Task: estimate the r2SCAN+rVV10 result for the (11-20) surface of ordered In0.5Al0.5P (R3m, rhombohedral) (8.0-Å-thick slab).
Answer: ionisation energy 5.75 eV

Q: What does PBE+D3(BJ) give for the (10-10) surface of wurtzite ZnSe (14.0-Å-thick slab)?
A: The ionisation energy is 5.68 eV.
As measured, ZnSe (phase not stated) has an ionisation energy of 6.82 eV (photothreshold).

Task: estimate the revPBE result for the (100) surface of monoclinic AlGaO3 (C2/m) (15.7 Å film).
Answer: ionisation energy 6.80 eV

Q: What does PBE+D3(BJ) give for the (001) surface of beta-Na3PS4 (13.8-Å-thick slab)?
A: The ionisation energy is 5.75 eV.

Q: What does rev-vdW-DF2 give for the (110) surface of chalcopyrite MgSiN2 (8.1-Å-thick slab)?
A: The ionisation energy is 5.57 eV.

Q: What does DFT-LDA give for an isolated sheet of alpha-GeS (4L)?
A: The ionisation energy is 5.09 eV.
Measurements on GeS (orthorhombic layered, Pnma) find an ionisation energy of 5.74 eV (XPS).

Task: estimate the RPBE result for an isolated sheet of PtPdSe2S2.
Answer: ionisation energy 5.11 eV

Task: estimate the PBE0@PBE result for the (001) surface of rock-salt RbCl (16.3-Å-thick slab).
Answer: ionisation energy 7.46 eV

Q: What does revPBE give for a (111)-cut slab of SrF2 (around 10 angstroms thick, outermost fluorine swapped out for chlorine)?
A: The ionisation energy is 8.53 eV.

Q: What does r2SCAN+rVV10 give for an isolated sheet of GeSb2Se4 (R3m, rhombohedral) (1L) (remark: doubtful)?
A: The ionisation energy is 4.97 eV.

Q: What does DFT (PBE) give for an isolated sheet of Ga3TeSe2?
A: The ionisation energy is 5.48 eV.

Task: estimate the r2SCAN+D3(BJ)-ATM result for the (11-20) surface of KO3Br (R3m, rhombohedral) (11.8-Å-thick slab).
Answer: ionisation energy 6.77 eV

Task: estimate the DFT (PBEsol) result for the (110) surface of rutile ZnF2 (10.0-Å-thick slab).
Answer: ionisation energy 8.03 eV

Task: estimate the revPBE result for the (11-20) surface of ordered SnSe0.5Te0.5 (R-3m, rhombohedral) (4.3-Å-thick slab).
Answer: ionisation energy 4.64 eV

Q: What does HSE06@PBE give for the (110) surface of LiF (Fm-3m) (7.2 Å film)?
A: The ionisation energy is 8.91 eV.
Experimentally, LiF (Fm-3m) has an ionisation energy of 12.3 eV (approximate; called work function, vacuum level to valence band top).

Q: What does rVV10 give for the (110) surface of SnS2 (I-42d) (8.7 Å film)?
A: The ionisation energy is 6.65 eV.
In the lab, SnS2 (P-3m1) shows an ionisation energy of 6.54 eV.

Q: What does DFT-LDA give for the (11-20) surface of Zn3BeS3Se (R3m, rhombohedral) (3.8-Å-thick slab)?
A: The ionisation energy is 6.36 eV.

Task: estimate the RPBE+D3 result for an isolated sheet of As2Se3 (C2/m, monoclinic) (3L).
Answer: ionisation energy 5.02 eV

Task: estimate the rev-vdW-DF2 result for an isolated sheet of ordered MoSe0.5Te1.5 (P2_1/m, monoclinic) (1L) (remark: doubtful).
Answer: ionisation energy 5.34 eV

Q: What does HSEsol give for a sheet of Ti3SSe5?
A: The ionisation energy is 6.87 eV.

Q: What does DFT (PBE) give for the (100) surface of ordered Sn0.5Si0.5O2 (P-42_1m, tetragonal) (6.7-Å-thick slab)?
A: The ionisation energy is 7.46 eV.

Task: estimate the rSCAN result for the (111) surface of antifluorite Mg2Ge (Fm-3m) (11.1 Å film).
Answer: ionisation energy 3.45 eV

Q: What does DFT-LDA give for an isolated sheet of Sb2Te3 (R-3m, rhombohedral) (2L)?
A: The ionisation energy is 4.72 eV.

Task: estimate the HSE06@PBE result for a sheet of AgAlCl4 (C2/m) (2 layers).
Answer: ionisation energy 7.67 eV

Q: What does HSE06@PBE give for the (001) surface of NbYO4 (P2/c, monoclinic) (8.0-Å-thick slab)?
A: The ionisation energy is 8.41 eV.

Q: What does DFT (PBE) give for an isolated sheet of 2H-WSSe (P6_3mc, hexagonal) (2L) (remark: doubtful)?
A: The ionisation energy is 4.31 eV.

Task: estimate the DFT (PBEsol) result for the (010) surface of SnGeSi (Cm, monoclinic) (H-terminated 4.2 Å slab).
Answer: ionisation energy 4.95 eV

Task: estimate the SCAN result for a sheet of CrBr3 (R-3) (2 layers).
Answer: ionisation energy 7.04 eV

Q: What does HSEsol give for the (010) surface of marcasite-type RuSb2 (6.7-Å-thick slab) (remark: doubtful: the step to a band edge, which was taken from another method's bands, may not hold here)?
A: The ionisation energy is 5.21 eV.

Task: estimate the PW91 result for the (110) surface of ZrGeTe4 (Cmc2_1, orthorhombic) (11.6-Å-thick slab).
Answer: ionisation energy 4.58 eV

Q: What does r2SCAN meta-GGA give for the (11-20) surface of ordered In0.5Ga0.5As0.5Sb0.5 (R3m, rhombohedral) (6.6-Å-thick slab)?
A: The ionisation energy is 4.99 eV.

Q: What does DFT (PBE) give for the (101) surface of Ga2NiSe4 (I-42m, tetragonal) (9.8-Å-thick slab)?
A: The ionisation energy is 5.43 eV.